Calculated properties

## chalcopyrite cadmium germanium phosphide (space group I-42d), -1.5% axial strain in the [001] direction
DFT-HSE06 results
cell volume per atom: 22 Å³/atom
observed: unstrained CdGeP2 (I-42d): volume = 22.15 Å³/atom (diffraction)

## rock-salt calcium selenide, +1% axial strain in the [111] direction
DFT-PBEsol results
cell volume per atom: 25 Å³/atom

## BrF5 (space group Cmc21)
PBEsol+D3(BJ) results
cell volume per atom: 13 Å³/atom

## Al4Ir5Ta (space group P4/mmm)
DFT (LDA) results
cell volume per atom: 14 Å³/atom

## CaMg3Rh4N4 (space group I4/mmm)
SevenNet-l3i5 (machine-learned potential) results
cell volume per atom: 13 Å³/atom

## Al3GaN3As (space group P3m1), biaxial ε∥ = -1.6%, (0001) plane
DFT-r2SCAN results
cell volume per atom: 13 Å³/atom

## magnesium tantalate (space group P42/mnm), -0.8% axial strain in the [110] direction
DFT-PBEsol results
cell volume per atom: 11 Å³/atom
observed: unstrained MgTa2O6 (P42/mnm): volume = 11.38 Å³/atom (diffraction)

## In3N2P (space group P3m1), +3% axial strain in the [11-20] direction
DFT-PBEsol results
cell volume per atom: 19 Å³/atom

## TiHfGe2O8 (space group Pmmm)
PET-MAD-S 1.6 (machine-learned potential) results
cell volume per atom: 10 Å³/atom

## AlInSbBi (space group Pmm2)
vdW-DF2 results
cell volume per atom: 38 Å³/atom

## SnMg2SiO6 (space group R3)
rigid-ion Morse (force field) results
cell volume per atom: 10 Å³/atom

## RuMoVTi (space group F-43m)
optB88-vdW results
cell volume per atom: 14 Å³/atom

## Zn2Cd4Se2Te3S (space group P1)
PET-MAD-S 1.6 (machine-learned potential) results
cell volume per atom: 29 Å³/atom

## RuYK2O6 (space group Fm-3m)
DFT-PBEsol results
cell volume per atom: 14 Å³/atom

## Al2GaNiCu2Ti3 (space group Amm2)
DFT-HSE06 results
cell volume per atom: 14 Å³/atom

## BiSbTe2I2 (space group Pm)
r2SCAN+D3(BJ) results
cell volume per atom: 38 Å³/atom

## NiCu5Pt2 (space group I4/mmm), biaxial ε∥ = -1%, (100) plane
DFT-HSE06 results
cell volume per atom: 12 Å³/atom

## CaBa (space group P-3m1)
PET-OMat-S (machine-learned potential) results
cell volume per atom: 52 Å³/atom

## K3RbI4Br2Cl2 (space group P1)
DFT-r2SCAN results
cell volume per atom: 41 Å³/atom

## IrAlF6 (space group R-3)
vdW-DF-C09 results
cell volume per atom: 11 Å³/atom

## Al2In3P2As3 (space group R3m), biaxial ε∥ = -1%, (0001) plane
DFT-r2SCAN results
cell volume per atom: 25 Å³/atom

## Cd2SrGe2 (space group I4/mmm)
DFT-PBEsol results
cell volume per atom: 23 Å³/atom
observed: volume = 24.18 Å³/atom (diffraction)

## AuTa4 (space group I4/m), biaxial ε∥ = -1%, (110) plane
HISS results
cell volume per atom: 18 Å³/atom

## HgVBr4 (space group C2/m)
DFT (LDA) results
remark: not the ground state
cell volume per atom: 26 Å³/atom